First-principles data

With PET-OMat-S (machine-learned potential), we obtain for a neutral native gallium interstitial in wurtzite GaN (under +0.75% of biaxial strain in the (0001) plane, 36-atom cell, N-rich) a defect formation enthalpy ΔH$_f$ of 8.79 eV. With LDA, we obtain for a sheet of ZrPtS$_2$Se$_2$ (space group Pm) (2 layers) (remark: doubtful) an E$_{vac}$ − E$_{CBM}$ of 5.69 eV. With PBE+D3(BJ), we obtain for the (10-10) surface of wurtzite ZnO (space group P63mc) (11.2 Å film) an ionisation energy of 5.84 eV. When it is measured, the ionisation energy is 7.82 eV ((10-10) face). Calculations on ordered NiGe$_{0.5}$Si$_{0.5}$ (space group Pmn2$_1$) with PBE (remark: without LO-TO splitting) yield an ω$_{max}$(Γ) of 379 cm-1.